Computed values

AuTeI (space group P2₁/c) by PBE+D3(BJ) => cell length a 7.081 Å, b-axis lattice constant 7.533 Å, c-axis lattice parameter 7.436 Å, theoretical density 7.857 g/cc, average nearest-neighbour interatomic distance 2.686 Å, conventional unit cell angle β 105.8 degrees; vs observed: a = 7.313, b = 7.624, c = 7.255 Å (crystal structure determination, on the paper's own axes)
CoAl (space group C2/m), (010) plane strained biaxially by +2% by DFT (PBE) => distance from cobalt to the furthest atom in its first coordination sphere 3.089 Å, lattice strain Δd/d0 of the (010) planes -1.482 %
KLiTe2 (space group P63/mmc), at 1.5 GPa by PBE+D3(BJ) => atomic volume 31.2 Å^3/atom
GaAl₂N₃ (space group P3̄m1), (0001) plane strained biaxially by +1.2% by DFT (PBE) => calculated min. direct gap 2.519 eV; vs observed: GaAl2N3 (alloy, P63mc): band gap 4.87 eV (film, optical transmittance and reflectance)
TlFeSiO₄ (space group P2₁3) by PBE+U => formation energy -2.21 eV atom⁻¹
ZrSiS (space group P4/nmm), uniaxial [100] strain of -0.8% by DFT (PBE) (remark: without LO-TO splitting) => highest optical phonon frequency at Γ 350 cm-1; vs observed: unstrained ZrSiS (tetragonal PbFCl-type, P4/nmm): highest zone-centre phonon 347 cm⁻¹ (single crystal, 300 K, Raman spectroscopy)
Mg4CdZnO6 (space group P-3m1) by DFT-LDA => electron effective mass m* 0.35 m₀
In₆S₂Se₃Te₄ (space group Cm), fixed Sb₆S₂Se₃Te₄ cell by PBE+D3(BJ) (remark: doubtful: the gap is so narrow that the bands may be crossed or inverted) => calculated min. direct gap 0.324 eV
Al2NP (space group P-6m2) by rev-vdW-DF2 => reciprocal of the direction-averaged inverse hole effective mass 1.316 m₀
Cu₂InGaO₄ (space group P3̄m1) by HSEsol => calculated energy band gap 1.58 eV
CdCo₂O₃ (space group C2/m) by DFT (PBE) => atomic volume 10.7 Å^3/atom
Rb2Fe3ZrF12 (space group C2/m) by PBE+U => cell length a 13.01 Å, b-axis lattice constant 7.528 Å, c-axis lattice parameter 7.914 Å, conventional unit cell angle β 123.2 degrees
CoPd₂NiGe₄ (space group Pm), uniaxial [001] strain of +0.75% by SevenNet-0 (machine-learned potential) (remark: doubtful: it relaxed to a cell whose proportions differ from the given one's by over 8%) => atomic volume 15.0 Å^3/atom
cubic SrHfO₃ by DFT (PBEsol) => theoretical density 7.487 g/cc, average nearest-neighbour interatomic distance 2.228 Å, cell length a 4.115 Å, mean bond length between the Hf site and its 6 nearest neighbours 2.057 Å; vs observed: a = 4.08 Å (perovskite, cubic perovskite cell); SrHfO3 (orthorhombic perovskite, Pnma): density 7.6 g/cm³
TaNb₂N₃ (space group Cmcm), Cmcm site ordering, fraction of unlike pairs = 44% by DFT (PBE) => formation energy -1.12 eV atom⁻¹
W₂S₃Te (space group P3m1) by r2SCAN meta-GGA (remark: doubtful: it includes the strain energy of another functional's geometry) => formation energy -0.66 eV atom⁻¹
Hf3Ti2CrN6 (space group Pm) by DFT-LDA (remark: doubtful: it includes the strain energy of another functional's geometry) => formation energy -1.85 eV atom⁻¹
Ge₇Si₃ (space group R3m), (101̄0)-plane biaxial strain: +1.6%, cell clamped out of plane by Tersoff (force field) => energy difference ΔE with respect to the unstrained lattice 6.895 meV per atom, avg. in-plane stress (+ = tension) 3.053 GPa
anatase HfO₂ (space group I4₁/amd) by vdW-DF-C09 => atomic volume 14.0 Å^3/atom; vs observed: HfO2 (P21/c): volume 11.53 Å³/atom (diffraction)
InAgTi2O6 (space group I-42m) by DFT (PBE) => lowest optical phonon frequency at Γ (imaginary shown as negative) -180.7 cm-1
BiSb (space group Pm-3m) by DFT (PBEsol) => mean Fermi velocity ⟨vF⟩ 13.14 10⁵ m/s
Ba₂PbSnO₆ (space group P4/mmm), (001) plane strained biaxially by +3% by DFT (PBE) => lattice strain Δd/d0 of the (001) planes -1.423 %
gamma-InSe by DFT-LDA => calculated energy band gap 0.18 eV; vs observed: band gap 1.29 eV (γ)
ScPdC₂ (space group P4/nmm), fixed ScAgC₂ cell by DFT (PBE) => average nearest-neighbour interatomic distance 1.829 Å, mean bond length between the Pd site and its 8 nearest neighbours 2.446 Å
AgInBi (space group Imm2), uniaxial strain ∥ [010]: +2%, transverse dimensions constant by r²SCAN+rVV10 => density of states N(E) averaged over approximately EF ± 0.2 eV 0.405 states/eV per atom, mean Fermi velocity ⟨vF⟩ 10.06 10⁵ m/s
BiTeCl, sheet, -1.6% uniaxial strain along a shortest lattice vector by HSE06+D3(BJ) => calculated energy band gap 2.47 eV
NaLiSe (space group F4̄3m), (001) plane strained biaxially by -1.5% by DFT (PBE) => atomic volume 22.3 Å^3/atom
TiVO₄ (space group P2₁/c), (001) plane strained biaxially by -1% by DFT-LDA => magnetization M 0.17 μB/atom
ZnHgS₂ (space group P4̄m2) by PBEsol+D3(BJ) => lowest optical phonon frequency at Γ (imaginary shown as negative) 41.43 cm-1
Si₂GeN₄ (space group P1), uniaxial [010] strain of +1% by PET-OMat-S (machine-learned potential) => energy difference ΔE with respect to the unstrained lattice 0.983 meV per atom, σ (uniaxial, tension positive) 2.832 GPa
HfNb₂CN₂ (space group Imm2) by DFT (PBEsol) => density of states N(E) averaged over approximately EF ± 0.2 eV 0.309 states/eV per atom
Ni₃Cu₃Sn₂ (space group Pmm2) by PET-OMat-S (machine-learned potential) => atomic volume 13.6 Å^3/atom